{"compound": "rock-salt vanadium carbide", "method": "r2SCAN", "electronic DOS in a window of about ±0.4 eV centered on the Fermi energy [states/eV per atom]": 0.543, "G_VRH [GPa]": 232.3, "Young's modulus (Voigt–Reuss–Hill average) [GPa]": 561.7, "elastic tensor component C11 [GPa]": 671.2, "elastic tensor component C12 [GPa]": 146.8, "elastic tensor component C44 [GPa]": 214.3, "expt.": "shear modulus = 157 GPa (298 K), Young's modulus = 430 GPa (cubic)"}
{"compound": "AgIn3As2Se2", "space_group": "P-4m2", "method": "r2SCAN", "formation enthalpy [eV atom⁻¹]": -0.5}
{"compound": "CaOs2As2", "space_group": "I4/mmm", "method": "MS-B86bl", "electronic DOS in a window of about ±0.2 eV centered on the Fermi energy [states/eV per atom]": 0.319}
{"compound": "CoPSe", "space_group": "P213", "method": "r2SCAN", "static k value": 23}
{"compound": "Ag₃H₂F", "space_group": "I4/mmm", "method": "HSE06", "V/N [Å^3/atom]": 14}
{"compound": "Cd3ZnSeTe3", "space_group": "R3m", "system": "-1.5% biaxial strain in the (10-10) plane", "method": "Stillinger-Weber (force field)", "V/N [Å^3/atom]": 30}
{"compound": "V₂Co₃", "space_group": "I4/mmm", "method": "r²SCAN+rVV10", "V/N [Å^3/atom]": 11}
{"compound": "TaGaF₆", "space_group": "Fm-3m", "method": "r²SCAN+SOC", "remark": "doubtful", "electron effective mass [mₑ]": 3.98}
{"compound": "Ta₅Cr", "space_group": "P4/mmm", "method": "PET-OMat-S (machine-learned potential)", "lowest optical-branch frequency at the BZ center (negative for an imaginary mode) [1/cm]": 47.48}
{"compound": "3R-tungsten disulfide", "system": "at p = 1.5 GPa", "method": "r²SCAN+rVV10", "V/N [Å^3/atom]": 18, "expt.": "WS2 (R3m) at ambient pressure: volume = 17.74 Å³/atom (diffraction)"}
{"compound": "MgCd2ZnS4", "space_group": "R3m", "method": "MACE-MPA-0 (machine-learned potential)", "remark": "without LO-TO splitting", "highest phonon wavenumber at q = 0 (without LO–TO splitting) [1/cm]": 354}
{"compound": "Ag₂AsS₃", "space_group": "Imm2", "system": "-1.5% equibiaxial strain in (100)", "method": "r2SCAN", "V/N [Å^3/atom]": 22}